Simulation summary

DFT-r2SCAN gives Ni2MnIn [Fm-3m] a formation energy of -0.21 eV per atom. In experiments on Ni2MnIn (Fm-3m), the formation enthalpy is -98 kJ/mol, or -0.254 eV per atom (give or take 0.021, by direct reaction calorimetry). r²SCAN+rVV10 gives Tl2Cd3Se4 [C222] (non-spin-polarized) a formation energy of -0.54 eV per atom. DFT-r2SCAN gives SrMgMnBi2 [P-3m1] a formation energy of -0.61 eV per atom. DFT-PBE predicts that Ca2RuH6 [Fm-3m] has a formation energy of -0.61 eV per atom. DFT-r2SCAN gives Cs4CuNi3O8 [Amm2] a formation energy of -1.27 eV per atom. r²SCAN+rVV10 gives Rb2Ni4O8(CO3) [P3m1] a formation energy of -1.26 eV per atom. r²SCAN+U predicts that AlCrO2 [R-3m] has a formation energy of -2.45 eV per atom. DFT-r2SCAN gives silicon(IV) oxide [Ima2] a formation energy of -3.00 eV per atom. In experiments on SiO2 (alpha quartz, P3121), the formation enthalpy is -910.94 kJ/mol. DFT-r2SCAN gives Ba2FeO4 [C2/m] a formation energy of -2.41 eV per atom. DFT-r2SCAN predicts that Cu3FeSnS5 [C222] has a formation energy of -0.46 eV per atom. r²SCAN+rVV10 predicts that HgGaBS4 [I-4] has a formation energy of -0.53 eV per atom. r²SCAN+rVV10 predicts that Rb2ScInBr6 [Fm-3m] has a formation energy of -1.70 eV per atom.